Computed values

When Fe2GaZn (I4/mmm) is calculated with PBEsol+DMFT, the largest lasting magnetic moment of any d shell in the paramagnetic regime is 1.864 μ_B and the highest instantaneous on-site magnetic moment of the d electrons is 2.352 μ_B.
When V3Mo4 (I4/mmm) (-0.75% biaxial strain in the (110) plane) is calculated with r2SCAN, the lattice parameter a is 3.079 Å, the cell parameter along the c axis is 21.35 Å, the volumetric mass density is 8.808 g/cm3, the mean nearest-neighbour distance is 2.638 Å, the shortest V nearest-neighbour distance is 2.630 Å and the largest V–ligand distance in the first coordination shell is 2.682 Å.
We ran HSE06 on Al5PdY (P4/mmm) and found that its bulk modulus is 95 GPa.
When Hf5Ta (P-62m) is calculated with r2SCAN, the volume is 21.6 Å3/atom.
When Li2MnCl4 (I-42m) (+2.4% biaxial strain in the (001) plane) is calculated with MACE-MPA-0 (machine-learned potential), the volume is 26.3 Å3/atom.
We ran WC on CdSe4Zn3 (I-42m) and found that its calculated minimum direct band gap is 0.911 eV. Experimentally, CdSe4Zn3 (alloy, F-43m) has a band gap of 2.46 eV (film, 15 K, photoluminescence).
When ZrB2C (R-3m) is calculated with PBEsol, the electronic DOS in a window of about ±0.4 eV centered on the Fermi energy is 0.299 states/eV per atom, the arithmetic mean of the Voigt and Reuss shear moduli is 119.0 GPa, the Hill Young's modulus E_H is 301.6 GPa, the elastic stiffness c11 is 522.9 GPa, the elastic stiffness c12 is 143.7 GPa and the elastic stiffness c13 is 73.68 GPa.
When Gd4SnPTe2 (Imma) (C2/m order with 62% unlike pairs) is calculated with r2SCAN, the magnetic moment per atom is 3.54 μB per atom.
When CaO5Te2 (C2/c) is calculated with HSE06, the calculated bandgap energy is 3.93 eV.
When CoPdPtTe6 (P312) is calculated with BLYP, the electronic DOS in a window of about ±0.2 eV centered on the Fermi energy is 0.359 states/eV per atom.
We ran r2SCAN on BaO3Si (R-3m) and found that its volume is 11.8 Å3/atom.
When Co2NiRh (Pmm2) (+0.75% biaxial strain in the (001) plane) is calculated with PBEsol, the electronic DOS in a window of about ±0.2 eV centered on the Fermi energy is 1.023 states/eV per atom, the ⟨v_F⟩ is 2.826 10⁵ m/s, the spin polarization near the Fermi level is -37.03 %, the highest spin magnetic moment among all atomic sites is 1.775 μ_B, the local orbital moment on the most magnetic species is 0.074 μ_B and the total energy per atom referenced to zero strain is 1.537 meV atom⁻¹.
We ran r2SCAN on Al2Cd3O6 (R3m) and found that its arithmetic mean of the Voigt and Reuss shear moduli is 17.00 GPa, its Hill Young's modulus E_H is 49.10 GPa, its elastic stiffness c11 is 163.0 GPa, its elastic stiffness c12 is 128.4 GPa and its elastic stiffness c13 is 112.7 GPa.
When HfS3SeTi (Cm) (+3.6% shear strain between [001] and [010]) is calculated with evGW@r2SCAN, the calculated minimum direct band gap is 1.319 eV.
When Mn5Ge (R32) is calculated with r2SCAN (remark: not the ground state; doubtful; without LO-TO splitting), the highest optical phonon frequency at Γ is 271 1/cm.
When Ga2NbTa2 (P4/mbm) is calculated with SCAN+rVV10 (remark: doubtful: it includes the strain energy of another functional's geometry), the ΔE_f is -0.39 eV atom⁻¹.
We ran HSE06+D3 on CS2 (Cmce) (-1.6% biaxial strain in the (001) plane) and found that its volume is 29.4 Å3/atom.
When Ge3Hf2Zr2 (C2/m) (on the lattice of Zr2Ti2Ge3) is calculated with r2SCAN, the mean nearest-neighbour distance is 2.585 Å and the mean Hf-site bond distance (CN = 4) is 2.601 Å.
When CdNPb2Sb (P4/mmm) is calculated with OFR2, the electronic DOS in a window of about ±0.2 eV centered on the Fermi energy is 0.277 states/eV per atom.
We ran r2SCAN on GeSe4SrZn (Ama2) and found that its average electron effective mass is 0.43 m0.
When NiRh4Zr3 (P4/mmm) is calculated with PET-OMat-S (machine-learned potential) (remark: without LO-TO splitting), the highest optical phonon frequency at Γ is 234 1/cm.
When RbInBiH (P3m1) (on the lattice of RbGaBiH) is calculated with HSEsol, the calculated minimum direct band gap is 0.944 eV.
When Zr3Pt4As4 (I-42m) is calculated with TASK, the calculated minimum direct band gap is 0.894 eV.
We ran SevenNet-l3i5 (machine-learned potential) on Al2IrMn2PtRh2 (P-4m2) (P-4m2 order with 67% unlike pairs) and found that its energy relative to the P-4m2 ordering with 100% unlike pairs is 6.695 meV atom⁻¹.